Calculated properties

V$_2$Ni$_3$Si [P6$_3$/mmc], no spin by r²SCAN => average volume per atom 11 A^3/atom
NaMgP [P$\bar{4}$3m] by HSEsol => average volume per atom 21 A^3/atom
NiP$_2$ [Pnma] by r²SCAN => average volume per atom 15 A^3/atom; vs expt.: NiP2 (C2/c): volume = 14.50 Å³/atom (diffraction)
Na$_2$LiDyCl$_6$ [R3] by r2SCAN+rVV10 => average volume per atom 24 A^3/atom